DFT results

We ran HSE06@PBE on ZnPbO2 (P4mm) and found that its computed direct band gap is 3.184 eV. When magnesium telluride (Fm-3m) is calculated with GW (G0W0 from LDA), the computed direct band gap is 3.171 eV. Measurements on MgTe (F-43m) find a band gap of 3.5 eV (quoted in the Experimental column of Table 1).